Calculated properties

- C7H6As2 (P21): DSH calculated energy gap 3.54 eV
- orthorhombic selenium(IV) oxide (SeO2) (P212121, orthorhombic), pressurized to 2 GPa: r²SCAN+D3(BJ) volume per atom 13.4 Å³/atom [experiment: SeO2 (P42/mbc) at ambient pressure: volume = 14.58 Å³/atom (139 K, diffraction)]
- tetragonal CaCuZn2Se4 (I-42m, tetragonal), +2.4% strain applied along the [110] axis: r2SCAN meta-GGA unit-cell parameter a 5.812 Å, c lattice constant 11.86 Å, ρ 4.566 g/cm^3, nearest-neighbor distance averaged over all atoms 2.474 Å, minimum distance from Cu to its nearest neighbors 2.407 Å, longest Cu bond length in the first coordination shell 2.420 Å
- monoclinic K2N2Cl (C2/m, monoclinic), +1.5% strain applied along the [100] axis: r2SCAN meta-GGA volume per atom 23.5 Å³/atom